Computed values

PBEsol run on AgNbO3 (Cmcm) finished: computed energy band gap = 0.86 eV; vs experiment: AgNbO3 (perovskite): band gap 2.8 eV
CHGNet 0.3.0 (machine-learned potential) run on SiGe (P21/m), +2.4% biaxial strain in the (001) plane (remark: without LO-TO splitting) finished: highest-frequency Γ mode without LO–TO splitting = 336 1/cm; vs experiment: Si0.5Ge0.5 (diamond-type random alloy, Fd-3m): highest zone-centre phonon 490 cm⁻¹ (film, 300 K, Raman scattering)
PBE run on ZnPbSSe (P3m1), at 1.5 GPa finished: average volume per atom = 28.1 Å³/atom
PBE run on Li2TaNbO6 (R-3), +0.75% axial strain in the [0001] direction finished: hole effective mass mh* harmonically averaged over directions = 1.868 m0, strain energy Es = 0.370 meV per atom, uniaxial stress σ (positive in tension) = 1.636 GPa
LDA run on SnCuO2, two-dimensional crystal finished: density of states at the Fermi level = 0.224 states/eV per atom
PBEsol run on FeOF (Pmn21), ε_biax = -1.2% in the (001) plane finished: computed direct band gap = 0.858 eV
PET-MAD-S 1.6 (machine-learned potential) run on MgIn2As2 (R-3m) finished: average volume per atom = 24.8 Å³/atom
r2SCAN run on MoReS2Se2 (P-6m2), ε_biax = +1.2% in the (0001) plane finished: mean density of states in a window of roughly ±0.2 eV centred on EF = 0.439 states/eV per atom
SevenNet-l3i5 (machine-learned potential) run on Zr2PtNiSi4 (Pm) finished: incompressibility = 112 GPa
PBE run on InGe (I-4m2) finished: mean density of states in a window of roughly ±0.2 eV centred on EF = 0.490 states/eV per atom, average Fermi velocity = 10.47 10⁵ m/s
LDA run on Ti2GaAl (Pmm2), +1.5% axial strain in the [100] direction finished: mean density of states in a window of roughly ±0.4 eV centred on EF = 0.788 states/eV per atom, strain energy Es = 1.737 meV per atom, uniaxial stress σ (positive in tension) = 2.562 GPa
PBEsol run on TaSi3C3Sn (P3m1) finished: formation energy = 0.39 eV atom⁻¹
HSEsol run on Cu2O (Pn-3m) finished: computed direct band gap = 2.051 eV; vs experiment: band gap 2.17 eV (0 K, direct)
PBEsol run on FeCo2NiB2 (Cm) finished: average volume per atom = 8.5 Å³/atom
HSE06@PBE run on Ga2SeS, sheet (remark: doubtful) finished: ionization potential (IP) = 6.65 eV
optB88-vdW run on TiMoIr3Co3 (Pm) (remark: doubtful: it includes the strain energy of another functional's geometry) finished: formation energy = -0.39 eV atom⁻¹
vdW-DF-cx run on LiAsBr4 (C2/m) finished: formation energy = -1.16 eV atom⁻¹
PBE run on Mo6GaP (Pm-3) finished: mass per unit volume = 9.485 g/cm³, nearest-neighbor distance averaged over all atoms = 2.507 Å, length of lattice vector a = 4.911 Å, mean bond length between the P site and its 12 nearest neighbours = 2.739 Å
PBE run on HfTi2NbSi4 (Pmmm) finished: mean density of states in a window of roughly ±0.2 eV centred on EF = 0.586 states/eV per atom
r2SCAN run on AgGaVO4 (Imma) finished: total magnetic moment per atom = 0.00 μ_B/atom
PBE run on LaPbAlSnO6 (F-43m) finished: me* = 0.38 m0
r2SCAN run on CaZrAl8 (C2/m) finished: mean density of states in a window of roughly ±0.2 eV centred on EF = 0.416 states/eV per atom
LDA (VWN) run on RhIrAl2 (P4/mmm) finished: computed energy band gap = 0.00 eV
PET-OMAD-S (machine-learned potential) run on ZrMoSiGe (P4/mmm) finished: formation energy = -0.37 eV atom⁻¹
PBE run on CoTaC2 (Pnma) finished: average volume per atom = 10.0 Å³/atom
PBEsol run on AlBNAs (P3m1) finished: incompressibility = 153 GPa
PET-OMat-S+D3(BJ) (machine-learned potential) run on In2AlSbAs2 (P3m1), ε_biax = -0.8% in the (0001) plane finished: strain energy Es = 1.104 meV per atom, avg. in-plane stress (+ = tension) = -0.794 GPa
MACE-MPA-0 (machine-learned potential) run on hexagonal diamond Si (remark: without LO-TO splitting) finished: highest-frequency Γ mode without LO–TO splitting = 420 1/cm; vs experiment: highest zone-centre phonon 516 cm⁻¹ (4-layer polytype, powder, Raman at room temperature)
PBEsol run on YScGaN3 (P3m1) finished: C13 = 100.3 GPa, C33 = 378.1 GPa, C44 = 79.24 GPa, ν_VRH = 0.319, longitudinal acoustic velocity (polycrystalline average) = 7.174 km/s, transverse sound velocity vt of the polycrystalline aggregate = 3.697 km/s
vdW-DF2 run on MnNiCl4 (P4/nbm) finished: total magnetic moment per atom = 0.50 μ_B/atom
HSE06@PBE run on In4TeSeS2, sheet (remark: doubtful) finished: ionization potential (IP) = 6.32 eV
r2SCAN+rVV10 run on GeBi3SbTe7 (P3m1) finished: formation energy = -0.20 eV atom⁻¹